Task: estimate the HSE06+D3 result for H3Se2 [P1] (at 4 GPa).
Answer: cell volume per atom 13.8 Å³ per atom

Q: What does DFT (r2SCAN) give for WC [P4/nmm]?
A: The formation energy from the elements is 0.24 eV atom⁻¹.
When WC (P-6m2) is measured, the formation enthalpy is -40.2 kJ/mol (298 K).

Q: What does DFT (r2SCAN) give for Hf₂OF₅ [Immm]?
A: The density ρ is 5.740 g/cm³, the mean NN distance is 2.015 Å, the cell parameter a is 5.342 Å, the lattice parameter b is 6.273 Å, the cell parameter along the c axis is 8.079 Å and the mean distance d_avg of the 6 nearest atoms from the Hf site is 2.048 Å.

Task: estimate the HSE06+D3(BJ) result for C13H10N4O5 [C2] (remark: doubtful: the k-points may have missed a band edge, or a crossing of bands).
Answer: me* 3.57 m_e

Q: What does optB88-vdW give for ZrTa₂C₃ [I4/mmm]?
A: The average DOS within approximately ±0.2 eV of the Fermi level is 0.304 states/eV per atom.

Task: estimate the HSE06@PBE result for Cs2AgBiBr6 [Fm-3m] (+1% biaxial strain in the (111) plane).
Answer: calculated Eg (direct) 3.189 eV
In experiments on Cs2AgBiBr6 (Fm-3m), the smallest direct gap is 2.5 eV (film, optical absorption).

Task: estimate the DFT-PBEsol result for La₄ZnAg₂Ga [R3̄m] (R3̄m-ordered, unlike-pair fraction 50%).
Answer: cell volume per atom 25.9 Å³ per atom

Task: estimate the SCAN result for NiIn₅ [P4/mmm] (remark: doubtful: it includes the strain energy of another functional's geometry).
Answer: total energy with respect to the Pmma structure 84.61 meV/atom

Q: What does hybrid DFT (HSE06) give for KNaZnCdBiSb [P3m1] (remark: doubtful: it includes the strain energy of another functional's geometry)?
A: The formation energy from the elements is -0.35 eV atom⁻¹.

Task: estimate the hybrid DFT (HSE06) result for HfNbN [P4/nmm].
Answer: formation energy from the elements -1.18 eV atom⁻¹

Q: What does BLYP give for BaFeNiP2 [F222]?
A: The net magnetization is 0.00 Bohr magnetons per atom.

Q: What does DFT (LDA) give for RhSeBr [P3m1]?
A: The C33 is 30.16 GPa, the C44 is 12.54 GPa and the Poisson's ratio (Voigt–Reuss–Hill average) is 0.286.